Computed values

Task: estimate the r²SCAN result for tetragonal ZrSiO4 (space group No. 115).
Answer: theoretical energy gap 3.01 eV
In the lab, ZrSiO4 (I41/amd) shows a band gap of 7.1 eV (estimate from synchrotron-excited luminescence spectra).